Simulation summary

1. Ca3Fe2O4Cl2 (I4/mmm, No. 139): GGA-PBEsol electronic DOS in a window of about ±0.4 eV centered on the Fermi energy 0.348 states/eV per atom, spin polarization near EF -57.97 %, max. atomic spin moment ms 2.734 μ_B
2. SbInO3 (Pnma, No. 62), applied [010]–[001] shear of +3.6%: DSH theoretical Eg (direct) 3.530 eV
3. NaTaSe3 (Pnma, No. 62), at 3 gigapascals: HSE06 theoretical energy band gap 0.00 eV
4. InHBr2 (I4/mcm, No. 140): GGA-PBEsol Hill shear modulus 6.40 GPa, Young's modulus (Voigt–Reuss–Hill average) 17.07 GPa, elastic constant C11 32.18 GPa, elastic constant C12 20.25 GPa, elastic constant C13 14.76 GPa
5. FeCo5Ga4 (P4/mmm, No. 123), under biaxial strain of -0.8% in the (100) plane: SevenNet-0 (machine-learned potential) volume 11.9 Å³ per atom
6. Nb3B4 (Immm, No. 71), under biaxial strain of +1.6% in the (010) plane: rev-vdW-DF2 electronic DOS in a window of about ±0.2 eV centered on the Fermi energy 0.298 states/eV per atom
7. C4H3Cl2NS (P21/c), at 6 GPa: r2SCAN+D3(BJ) orientationally averaged effective hole mass (harmonic average) 1.591 m₀
8. wurtzite LiBr (P63mc), at 4.5 GPa: GGA-PBEsol volume 21.0 Å³ per atom; vs expt.: LiBr (Fm-3m) at ambient pressure: volume = 20.81 Å³/atom (diffraction)
9. Ag5Cu3 (P2/m, No. 10), under biaxial strain of -0.8% in the (001) plane: PET-OMAD-S (machine-learned potential) volume 14.6 Å³ per atom
10. In2Al5P4As3 (R3m, No. 160): PET-MAD-S 1.6 (machine-learned potential) ΔEf -0.56 eV/atom
11. BiAsTe (Pnma, No. 62): HSE06 theoretical Eg (direct) 0.693 eV
12. Pt9AuSn2 (P4/mmm, No. 123): GGA-PBEsol ρ_calc 19.09 g/cm³, nearest-neighbor distance averaged over all atoms 2.794 Å, length of lattice vector a 3.980 Å, length of lattice vector c 12.03 Å, mean Pt-site bond distance (CN = 12) 2.821 Å
13. Zn4SnTe4Se (Cm, No. 8): r²SCAN volume 29.8 Å³ per atom
14. ZnSnS2 (Pmmm): GGA-PBEsol volume 19.7 Å³ per atom
15. AgCdGaTe3 (Cm), Cm order with 57% unlike pairs: r²SCAN ΔEf -0.39 eV/atom
16. GaSnO3 (P-31m, No. 162): GGA-PBEsol orientationally averaged effective hole mass (harmonic average) 0.765 m₀, Hill shear modulus 37.32 GPa, Young's modulus (Voigt–Reuss–Hill average) 99.66 GPa, elastic constant C11 201.2 GPa, elastic constant C12 80.29 GPa
17. BaCoO2 (Cmme, No. 67), under biaxial strain of -0.75% in the (010) plane: PBEsol+DMFT max. long-lived d moment (PM state) 2.861 μ_B, largest instantaneous d-shell moment m_inst 2.890 μ_B
18. HfSnSe4 (P-3m1), +2% biaxial strain in the (0001) plane: r2SCAN+D3(BJ) ΔE vs. the undeformed cell 8.667 meV atom⁻¹, mean in-plane stress σ∥ (positive = tensile) 2.645 GPa
19. Rb2TiWN4 (I-4, No. 82), under biaxial strain of -1% in the (001) plane: HISS+SOC theoretical energy band gap 3.24 eV
20. C14H12N2O4 (P-1, No. 2): LDA (remark: doubtful) orientationally averaged effective hole mass (harmonic average) 5.069 m₀
21. InB3PBi3 (Pmm2, No. 25): PET-OMAD-S (machine-learned potential) compression modulus 69 GPa
22. FeS6F2 (P-1, No. 2), collinear AFM, moments changing sign from one (010) plane to the next: MS0 net magnetization 0.00 μB/atom
23. CaAuSb (P63mc), +1.6% biaxial strain in the (10-10) plane: r²SCAN length of lattice vector c 8.228 Å, ρ_calc 7.696 g/cm³, nearest-neighbor distance averaged over all atoms 2.877 Å, minimum distance from Au to its nearest neighbors 2.712 Å, maximum distance from Au to its first-shell neighbors 3.476 Å, strain component in the direction normal to (10-10) -1.048 %
24. C5As4 (R3c, No. 161), at 2 gigapascals: LDA theoretical energy band gap 0.00 eV
25. In4Al3Sb7 (R3m, No. 160), 43% unlike-species pairs, R3m ordering: GGA-PBEsol ΔEf -0.08 eV/atom
26. Hf2Co2Ag (P4/mbm, No. 127): HSE06 compression modulus 152 GPa
27. Ru3Cu2Si5 (R-3m, No. 166): GGA-PBEsol electronic DOS in a window of about ±0.2 eV centered on the Fermi energy 0.568 states/eV per atom
28. RuPd3Ir2Si3 (Amm2, No. 38): GGA-PBEsol electronic DOS in a window of about ±0.2 eV centered on the Fermi energy 0.581 states/eV per atom, Hill shear modulus 69.17 GPa, Young's modulus (Voigt–Reuss–Hill average) 188.9 GPa, νH 0.366, speed of sound (longitudinal, polycrystalline) 5.254 km s⁻¹, transverse wave speed cT in a polycrystalline solid 2.418 km s⁻¹
29. VSnS3Se (P3m1, No. 156): TM theoretical energy band gap 0.00 eV
30. CaCrRh2 (P4/mmm, No. 123): WC electronic DOS in a window of about ±0.2 eV centered on the Fermi energy 0.822 states/eV per atom, Fermi-surface average of vF 3.045 10⁵ m/s, spin polarization near EF 38.19 %, max. atomic spin moment ms 2.023 μ_B
31. Mn6Bi2P (P-62m), no spin: r²SCAN volume 14.4 Å³ per atom
32. In2Ga2PAs3 (Cmm2, No. 35): HSE06 theoretical energy band gap 0.91 eV